Calculated properties

NdNiO3 (Pm-3m) by GGA-PBEsol (remark: not the ground state) => formation energy -2.15 eV/atom
ordered GaSe0.5S0.5, two-dimensional (2D) nanosheet by PET-OMat-S (machine-learned potential) => formation energy -0.61 eV/atom
CdMg2Sb2 (P-3m1) by MACE-MPA-0 (machine-learned potential) => formation energy -0.20 eV/atom
CrNbSe4 (Cmmm) by GGA-PBE (remark: doubtful: it includes the strain energy of another functional's geometry) => formation energy -0.47 eV/atom
Li2Ca (Fd-3m) by GGA-PBEsol => formation energy -0.02 eV/atom [measured: Li2Ca (P63/mmc): formation enthalpy = -8.099 kJ/mol, or -0.02798 eV/atom (solution calorimetry in liquid Al)]
ordered Si0.5Ge0.5 (I-4m2) by GGA-PBE => formation energy 0.31 eV/atom
SrPbCl4 (R-3m) by GGA-PBEsol (remark: doubtful: it includes the strain energy of another functional's geometry) => formation energy -1.87 eV/atom
SiO2 (silicon(IV) oxide) (C2/c) by r²SCAN (remark: doubtful: it includes the strain energy of another functional's geometry) => formation energy -2.92 eV/atom [measured: SiO2 (alpha, P3121): formation enthalpy = -910.94 kJ/mol (298 K)]
phenacite-type trigermanium tetranitride, relaxed from P63 by GGA-PBE (remark: doubtful: it includes the strain energy of another functional's geometry) => formation energy -0.06 eV/atom [measured: Ge3N4 (phase not stated): formation enthalpy = -68.2 kJ/mol, or -0.101 eV/atom (298 K)]
Pb2ZrSnO6 (P4/mmm) by GGA-PBE (remark: doubtful: it includes the strain energy of another functional's geometry) => formation energy -1.91 eV/atom
LuTbFe4 (F-43m) by GGA-PBEsol => formation energy -0.14 eV/atom
CoPS3 (C2/m) by LDA => formation energy -0.43 eV/atom
ordered Ba0.5Ca0.5HfO3 (P4mm), ordered P4mm structure with 33% unlike-atom pairs by MACE-MPA-0 (machine-learned potential) => formation energy -3.47 eV/atom
Hf6CN3 (Pm) by LAK (remark: doubtful: it includes the strain energy of another functional's geometry) => formation energy -1.41 eV/atom
Hf3SnO8 (I-42m) by r²SCAN => formation energy -3.25 eV/atom
Mn4N (tetramanganese nitride) (P-43m) by GGA-PBEsol (remark: doubtful) => formation energy 0.12 eV/atom [measured: Mn4N (ε, Pm-3m): formation enthalpy = -30 kcal/mol]
NbMoCN (P3m1) by GGA-PBEsol (remark: doubtful: it includes the strain energy of another functional's geometry) => formation energy -0.71 eV/atom
Pb2TiVSe6 (Pmm2) by r²SCAN (remark: doubtful: it includes the strain energy of another functional's geometry) => formation energy -0.69 eV/atom
AlB2N3 (P-6m2) by LDA (remark: doubtful: it includes the strain energy of another functional's geometry) => formation energy -0.97 eV/atom
ordered Sn0.5Ge0.5S (P4/mmm) by LDA => formation energy -0.48 eV/atom
PtP2 (platinum diphosphide) (P-3m1) by optB86b-vdW (remark: doubtful: it includes the strain energy of another functional's geometry) => formation energy -0.19 eV/atom
ordered Hf0.5Ti0.5N (P4/nmm) by GGA-PBEsol (remark: doubtful: it includes the strain energy of another functional's geometry) => formation energy -1.92 eV/atom
InB2Sb3 (P-6m2) by PET-OMAD-S (machine-learned potential) (remark: doubtful: it includes the strain energy of another functional's geometry) => formation energy 0.58 eV/atom
CuBeP (P4/nmm) by GGA-PBE => formation energy -0.05 eV/atom
hexagonal rhenium diboride by GGA-PBEsol => formation energy -0.45 eV/atom
In6AlN2As5 (Cm) by TPSS (remark: doubtful: it includes the strain energy of another functional's geometry) => formation energy -0.06 eV/atom
Ga2Cu (P-3m1) by PET-OMat-S (machine-learned potential) => formation energy -0.01 eV/atom
BiSbSe2Te (R3m) by r²SCAN (remark: doubtful: it includes the strain energy of another functional's geometry) => formation energy -0.24 eV/atom
GeS (germanium(II) sulfide) (P63mc) by LDA => formation energy -0.18 eV/atom [measured: GeS (orthorhombic, Pnma): formation enthalpy = -69 kJ/mol]
MnFeP (P4/nmm) by GGA-PBEsol => formation energy -0.59 eV/atom
Fe3SO6 (R3) by PBE+U => formation energy -1.44 eV/atom
AgCu2Sn (Amm2) by SevenNet-0 (machine-learned potential) => formation energy 0.04 eV/atom